compound	space group	system	measured	theory	calculated energy gap [eV]
BeZnCaN<sub>2</sub>	P3m1	-	-	DD-RSH-CAM with spin-orbit coupling	3.47
Ga<sub>2</sub>Sb<sub>2</sub>Te<sub>5</sub>	P3m1	start: r²SCAN	-	GW (G0W0@r²SCAN)	0.86
α-tin telluride	-	-	SnTe (NaCl type, Fm-3m): band gap 0.18 eV (300 K)	HSE06	0.32
LiC8	P-3m1	-	-	r²SCAN+rVV10	0.00
chalcopyrite CdGeAs2	I-42d	-	band gap 0.53 eV	HSE06	0.44
BiNbO4	Cc	-	BiNbO4 (phase not stated): band gap 2.6 eV	HSE06	4.22
Zn<sub>15</sub>Cu<sub>8</sub>Li<sub>6</sub>	R-3m	-	-	r2SCAN	0.00
CuRu<sub>2</sub>Li<sub>3</sub>Si<sub>2</sub>	R-3m	-	-	PBEsol	0.00
BiSbI<sub>2</sub>	C2/m	-	-	HSE06	1.28
ZrLi<sub>2</sub>P<sub>2</sub>	P-3m1	-	-	HSE06	0.08
Mn<sub>2</sub>CaAs<sub>2</sub>	P6<sub>3</sub>/mmc	-	-	HSE06	0.72
ZnLiSi	P6<sub>3</sub>/mmc	-	-	r2SCAN	0.00